First-principles data

Task: estimate the DFT-r2SCAN result for ZnCS3 in R-3c.
Answer: formation energy -0.1 eV/atom

In experiments on Al2LaGe2 (P-3m1), the volume is 22.43 Å³/atom (diffraction).
Task: estimate the DFT-PBEsol result for trigonal Al2LaGe2 in P-3m1.
Answer: volume 22 Å³/atom